Calculated properties

Formula, Symmetry, System, lab value, Theory, Volume [Å³ per atom]
SrBaSSe, R3m, -, -, AM05, 31.4
gamma-GaSe, R3m, -, GaSe (P63/mmc): volume 24.24 Å³/atom (diffraction), r2SCAN+D3(BJ), 24.5
AlInN2, Pmc21, -, -, PET-OMAD-S (machine-learned potential), 12.8
Co2PdPt5, I4/mmm, -, -, HISS, 14.6
Hf3ZnAl2, P4/mmm, -, -, DFT (PBEsol), 17.9
SrMg4Sc, F-43m, +1.6% uniaxial strain along [110], -, AM05, 26.7
Rb5AuI4, I4/mmm, -, -, DFT (r2SCAN), 49.2
Hf2W3Pt, R-3m, -, -, hybrid DFT (HSE06), 17.8
CoPSe, P213, -, -, PET-OMat-S+D3(BJ) (machine-learned potential), 14.1
GaBNSb, P3m1, -, -, DFT (r2SCAN), 15.1
Ta2Se5, Cmmm, -, -, DFT (PBEsol), 27.5
Zr4C2SbS, P-6m2, -, -, r2SCAN+SOC, 16.8
MgZnO2, P-4m2, -3% equibiaxial strain in (001), -, DFT (LDA), 11.3
CdAlSbSe, R3m, -, -, PET-OMAD-S (machine-learned potential), 28.5
Fe2CoMn2Ni, P4mm, -, -, r2SCAN+rVV10, 12.3
N2O, Pnma, -, -, DFT (LDA), 12.9
SrAgAuAl3, P63/mmc, -, -, DFT (PBEsol), 19.6
Pb4CdSTe4, R-3m, -, -, DFT (r2SCAN), 31.7
V3N2, R-3c, -, -, DFT (r2SCAN), 9.7
1T-HfS2, -, -0.75% uniaxial strain parallel to [11-20], -, PET-OMat-S+D3(BJ) (machine-learned potential), 21.4
ZrTiCo2Cu2In2, P-4m2, -, -, DFT (PBEsol), 14.7
F, C2/m, -, -, optB86b-vdW, 13.8
RbHS, Cmcm, -1% biaxial strain in the (001) plane, -, DFT (r2SCAN), 25.6
In5Ga2Sb7, I-4m2, -, -, hybrid DFT (HSE06), 33.3
Al4TeSeS2, R3m, at 4 GPa, -, PET-OMAD-S+D3(BJ) (machine-learned potential), 21.3
SrNi2As2, P-3m1, -, -, DFT (r2SCAN), 19.2
V2Fe, P-3m1, at 2.5 gigapascals, -, HISS, 11.6
LiCdP, R-3m, -, -, DFT (LDA), 18.0
ZrScRu2Co4C2, I4/mmm, -, -, r2SCAN+rVV10, 11.8
VW2MoSi8, Pmmm, -, -, hybrid DFT (HSE06), 13.1
WCuNi2, I-4m2, -, -, hybrid DFT (HSE06), 11.9
D1a MoNi4, -, +3% equibiaxial strain in (001), unstrained MoNi4 (I4/m): volume 11.66 Å³/atom (diffraction), hybrid DFT (HSE06), 11.5